DFT (r2SCAN) run on Hf1 Si1 W1 (Pnma), neutral vacant Hf site (Va_Hf), 24-atom cell finished: D(E) averaged from about 0.4 eV below to about 0.4 eV above EF = 0.304 states/eV per atom
DFT (r2SCAN) run on In1 Zr2 (C2/m), (001) surface, 20.7 Å film finished: average nearest-neighbor distance = 3.079 Å, film thickness t from the outermost nuclear positions = 18.82 Å, minimum nearest-neighbour distance = 3.017 Å
hybrid DFT (HSE06) run on S1 Se1 Zn2 (P1), neutral vacant S site (Va_S) (site 3 of 3), 36-atom cell finished: calculated largest Eg near the Fermi energy = 2.278 eV, calculated gap between the highest occupied and lowest unoccupied levels = 2.278 eV
hybrid DFT (HSE06) run on As2 Cs2 In2 O1 (C2/m) finished: calculated bandgap = 1.7 eV
hybrid DFT (HSE06) run on K1 N1 O2 (P2_1/c), (001) surface, 10.1 Å film finished: CBM depth below vacuum = 1.7 eV
rVV10 run on stannite Cu2ZnGeSe4 (I-42m), Sb at the Ge position (Sb_Ge), 1 in 4 finished: calculated gap between the highest occupied and lowest unoccupied levels = 0.000 eV
hybrid DFT (HSE06) run on F3 Ir1 (R-3c), (11-20) surface, 12.4 Å film finished: calculated bandgap = 2.1 eV
hybrid DFT (HSE06) run on Ge1 Rh2 Zn1 (P4/mmm), (110) surface, 6.4 Å film (remark: doubtful: it includes the strain energy of another functional's geometry) finished: surface energy σ = 1.3 J/m²
EV93 run on Al1 Si1 Te1 (R-3m), 2D sheet, 2 layers finished: calculated bandgap = 1.6 eV
HISS run on Ac1 H1 O2 (P2_1), (100) surface, 4.2 Å film finished: CBM depth below vacuum = 1.1 eV
HSE03 run on N5 Ti2 Zr3 (I4/mmm), (001) surface, 11.1 Å film (remark: doubtful: it includes the strain energy of another functional's geometry) finished: surface energy σ = 1.2 J/m²
HISS run on Ba5 Mg1 Sr4 (P4/mmm), (110) surface, 12.3 Å film finished: calculated bandgap = 0.0 eV
PET-OMat-S (machine-learned potential) run on Ag1 Ir3 Sc4 (R-3m) finished: E_f = -0.9 eV per atom
Stillinger-Weber (force field) run on Hg1 S2 Se1 Zn2 (R3m) finished: stiffness matrix element C44 = 25.05 GPa, νH = 0.348, isotropic aggregate VP = 4.347 km s⁻¹, polycrystalline transverse sound velocity = 2.097 km s⁻¹, Debye temperature (elastic) = 249.2 K
DFT (r2SCAN) run on NiAs-type AuSn, Pd at the Sn position (Pd_Sn), 25% Pd (remark: doubtful) finished: cell parameter along the c axis = 5.700 Å
hybrid DFT (HSE06) run on In2 Sc1 Y2 (P4/mbm), (100) surface, 11.7 Å film finished: work function Φ = 3.4 eV
DFT (r2SCAN) run on Mg1 Mn5 O8 (I-4m2), Fe at the Mn position (Fe_Mn) (site 1 of 2), 1 in 10 (remark: not the ground state) finished: ΔE_sub = 1.5 eV
DFT (r2SCAN) run on Al2 C2 Ta1 Ti3 (P3m1) finished: D(E) averaged from about 0.4 eV below to about 0.4 eV above EF = 0.352 states/eV per atom
r2SCAN+rVV10 run on Fe1 S1 Se1 (P2_1/c), Sb at the S position (Sb_S), 1 in 8 (remark: doubtful: it includes the strain energy of another functional's geometry) finished: ΔE_sub = 2.1 eV
r2SCAN+SOC run on CsRb2MgBr5 (Immm) finished: E_f = -2.0 eV per atom
DSH run on Ag1 Ba2 I1 O6 (R-3), Se at the I position (Se_I), 1 in 4 finished: calculated gap between the highest occupied and lowest unoccupied levels = 0.000 eV, net spin magnetisation per cell = 1 μ_B, maximum atom-resolved spin moment = 0.115 μ_B
WC run on Al1 P1 (P4_2/mnm), (001) surface, 11.7 Å film finished: CBM depth below vacuum = 3.8 eV
DFT (PBEsol) run on Ga4Al4N7P (Cm), neutral Al vacancy (site 2 of 4), 32-atom cell, from the pure elements (remark: doubtful: a label or description may not fit the structure that was computed) finished: formation energy = 2.8 eV
DFT (PBEsol) run on In1 Mn4 Zr1 (F-43m), W at the Zr position (W_Zr), 1 in 4 finished: D(E) averaged from about 0.4 eV below to about 0.4 eV above EF = 1.230 states/eV per atom, spin polarization around the Fermi energy = 30.92 %, net spin magnetisation per cell = 10.4 μ_B, maximum atom-resolved spin moment = 0.870 μ_B
GW (G0W0@r2SCAN) run on diamond cubic Si (Fd-3m), (311) surface, 6.6 Å film, hydrogen-capped finished: calculated bandgap = 3.3 eV [observed: bulk Si (diamond cubic, Fd-3m): band gap 1.12 eV (300 K, absorptance spectroscopy with Tauc analysis)]
DFT (PBEsol) run on Al6 La2 Pd1, thin film exposing the (10-10) face, about 10 Å thick (on the ordered crystal's own axes), with Ga for the outermost Al finished: average nearest-neighbor distance = 2.682 Å, z_max − z_min of the atomic positions = 8.775 Å, nearest-neighbor distance between a substituted site and the rest of the film = 2.564 Å
vdW-DF2 run on Hf2 Ta3, thin film exposing the (001) face, about 9 Å thick ({433} on the underlying cubic axes), with Sc for the outermost Hf finished: work function Φ = 2.8 eV
DFT (r2SCAN) run on Au5 Cu1 (P-62m), Zn at the Au position (Zn_Au) (next to 9 Au and 3 Cu), 1 in 30 (remark: doubtful) finished: ΔE_sub = -0.6 eV
hybrid DFT (HSE06) run on Au2 Bi1 In2 (Cmc2_1), (100) surface, 6.4 Å film (remark: doubtful) finished: D(E) averaged from about 0.2 eV below to about 0.2 eV above EF = 0.244 states/eV per atom
DFT (r2SCAN) run on Co2 La4 Sn5 (C2/m) finished: E_f = -0.6 eV per atom
DFT (r2SCAN) run on Cu2 Ni1 Rh1 (R-3m), (11-20) surface, 6.4 Å film finished: average nearest-neighbor distance = 2.433 Å, film thickness t from the outermost nuclear positions = 5.136 Å, minimum nearest-neighbour distance = 2.320 Å
hybrid DFT (HSE06) run on SrLaCu2As2 (P-3m1), Ba substituting for Sr, 1 in 4 finished: ΔE_sub = 0.2 eV